Calculated properties

Task: estimate the PBE+D3(BJ) result for CuSnO₂ [P4mm, no. 99].
Answer: bulk modulus B 40 GPa

Q: What does PBEsol give for HfNbCN [P4/mmm, no. 123]?
A: The bulk modulus B is 302 GPa.

Task: estimate the MACE-MPA-0 (machine-learned potential) result for HfWO₄ [Pc, no. 7].
Answer: bulk modulus B 187 GPa

Q: What does MACE-MPA-0 (machine-learned potential) give for Sc₂BiAlO₆ [R3, no. 146]?
A: The bulk modulus B is 155 GPa.

Task: estimate the MACE-MPA-0 (machine-learned potential) result for BaHfO₂S [P4/mmm, no. 123].
Answer: bulk modulus B 98 GPa

Q: What does PBEsol give for ordered AlAs₀.₇₅P₀.₂₅ [P3m1, no. 156]?
A: The bulk modulus B is 76 GPa.

Q: What does PET-OMat-S+D3(BJ) (machine-learned potential) give for Mg₂PBr [R3m, no. 160] (using the Mg₂PI cell parameters)?
A: The bulk modulus B is 12 GPa.

Q: What does r2SCAN+rVV10 give for BP [P63/mmc]?
A: The bulk modulus B is 72 GPa.
As measured, BP (zinc blende, F-43m) has a bulk modulus of 174 GPa (powder, 300 K, XRD in diamond anvil cell).

Q: What does PET-OMat-S (machine-learned potential) give for ordered Ge₀.₂Si₀.₈C [P3m1, no. 156]?
A: The bulk modulus B is 200 GPa.

Q: What does MACE-MPA-0 (machine-learned potential) give for TaTi₂N₃ [P6̄m2, no. 187]?
A: The bulk modulus B is 315 GPa.

Q: What does LDA give for YAu₃ [Pm3̄m, no. 221]?
A: The bulk modulus B is 132 GPa.

Task: estimate the GFN1-xTB (tight binding) result for CuPt-ordered GaAlAs2 [R3m].
Answer: bulk modulus B 51 GPa

Task: estimate the MACE-MPA-0+D3(BJ) (machine-learned potential) result for Li₂BiNbO₆ [R3̄, no. 148].
Answer: bulk modulus B 127 GPa

Task: estimate the MACE-MPA-0 (machine-learned potential) result for La₄MnFe₃Si₄ [P4̄m2, no. 115].
Answer: bulk modulus B 49 GPa

Q: What does PET-OMat-S (machine-learned potential) give for B1 InN?
A: The bulk modulus B is 150 GPa.
In the lab, InN (Fm-3m) shows a bulk modulus of 163 GPa (rock-salt, high-pressure phase, zero-pressure value, energy-dispersive XRD).

Task: estimate the PW91 result for C40 CrSi₂.
Answer: bulk modulus B 195 GPa
In experiments on it, the bulk modulus is 172 GPa (single crystal).

Task: estimate the WC result for zinc-blende CdTe [F-43m].
Answer: bulk modulus B 42 GPa
When it is measured, the bulk modulus is 43.7 GPa.

Q: What does SevenNet-0 (machine-learned potential) give for CsNbSe₃ [Pm3̄m, no. 221]?
A: The bulk modulus B is 57 GPa.

Task: estimate the PET-OMAD-S (machine-learned potential) result for Sr2Pd5Cd5 [P-6m2].
Answer: bulk modulus B 81 GPa

Q: What does PET-OMat-S (machine-learned potential) give for ordered Si₂.₂₅Ge₀.₇₅N₄ [P1, no. 1]?
A: The bulk modulus B is 202 GPa.

Q: What does r2SCAN+rVV10 give for anti-K2NiF4-type Ca₄Sb₂O?
A: The bulk modulus B is 55 GPa.

Task: estimate the MACE-MPA-0 (machine-learned potential) result for CaMnPBr [P4/mmm, no. 123] (remark: not the ground state).
Answer: bulk modulus B 47 GPa

Q: What does PET-OMat-S (machine-learned potential) give for ordered GaSbP₀.₅As₁.₅ [Cm, no. 8]?
A: The bulk modulus B is 46 GPa.

Q: What does MACE-MPA-0 (machine-learned potential) give for Zr₈Al₂C₃N₃ [P3̄m1, no. 164]?
A: The bulk modulus B is 170 GPa.

Task: estimate the PET-OMat-S (machine-learned potential) result for Co3NiSb3As5 [Pm].
Answer: bulk modulus B 108 GPa

Q: What does PET-MAD-S 1.6 (machine-learned potential) give for PtAu [R3̄m, no. 166]?
A: The bulk modulus B is 183 GPa.

Q: What does MACE-MPA-0 (machine-learned potential) give for InAlS₃ [R3̄c, no. 167]?
A: The bulk modulus B is 76 GPa.

Task: estimate the PET-OMat-S (machine-learned potential) result for MnNi₂TiO₆ [R3, no. 146].
Answer: bulk modulus B 174 GPa

Task: estimate the PET-OMat-S (machine-learned potential) result for L12 TaCo3 [Pm-3m].
Answer: bulk modulus B 225 GPa

Task: estimate the PBEsol result for KTlI₂ [P3̄m1, no. 164].
Answer: bulk modulus B 15 GPa

Q: What does PBEsol give for wurtzite CdSe [P63mc]?
A: The bulk modulus B is 52 GPa.
Experiment gives it a bulk modulus of 53 GPa (wurtzite).

Q: What does PBEsol give for Al₅N₄As [I4̄, no. 82]?
A: The bulk modulus B is 160 GPa.